Task: estimate the DD-RSH-CAM result for monoclinic tetrabromomethane (8 GPa).
Answer: computed smallest direct gap 3.987 eV

Q: What does GGA-PBEsol give for orthorhombic copper(I) dicyanamide [Pnma, #62] ((001) plane strained biaxially by -2%) (remark: doubtful)?
A: The hole mass (harmonic mean over directions) is 1.170 m_e.

Q: What does TM give for gamma-trisilicon tetranitride [Fd-3m, #227]?
A: The computed band gap is 3.46 eV.
In experiments on it, the band gap is 4.8 eV (c (cubic)).

Q: What does r2SCAN meta-GGA give for TaIr3 [I4/mmm]?
A: The elastic constant C33 is 571.9 GPa, the elastic constant C44 is 250.3 GPa, the Poisson's ratio (Hill average) is 0.247, the longitudinal speed of sound in a polycrystal is 5.436 km/s, the transverse speed of sound in a polycrystal is 3.149 km/s and the elastic Debye temperature is 423.2 K.

Q: What does MS1 give for trigonal InAl5P2As4 [P3m1, #156] (1.5 GPa)?
A: The mean electron effective mass is 0.35 electron masses.

Q: What does r2SCAN-L give for tetragonal CaTl2Bi2 [I4/mmm, #139]?
A: The computed band gap is 0.00 eV.

Task: estimate the HSE06 hybrid DFT result for Ti3Ni2Si3Ge [Cm].
Answer: formation energy -0.68 eV per atom

Task: estimate the GGA-PBEsol result for Mo3Pt5 [Cmmm].
Answer: density of states within about 0.2 eV of the Fermi level 1.077 states/eV per atom, shear modulus (Hill average) 131.7 GPa, Young's modulus (Hill average) 343.6 GPa, energy relative to the P4/mmm structure 108.7 meV/atom, Poisson's ratio (Hill average) 0.305 and longitudinal speed of sound in a polycrystal 5.173 km/s

Q: What does GGA-PBEsol give for tetragonal BaAg2As2 [I4/mmm, #139] (1 GPa)?
A: The volume is 22.3 Å³ per atom.
Measurements on BaAg2As2 (I4/mmm) at ambient pressure find a volume of 23.02 Å³/atom (295 K, diffraction).

Task: estimate the LAK result for orthorhombic CdAlNO [Pmc21, #26] (remark: doubtful: it includes the strain energy of another functional's geometry).
Answer: formation energy -1.53 eV per atom

Task: estimate the GLLB-SC result for monoclinic Cd2HgMgTe4 [Cm, #8].
Answer: hole mass (harmonic mean over directions) 0.205 m_e

Task: estimate the r2SCAN+D3(BJ) result for orthorhombic phosphorus(III) fluoride [Ama2, #40].
Answer: median energy of the optical transitions 11.97 eV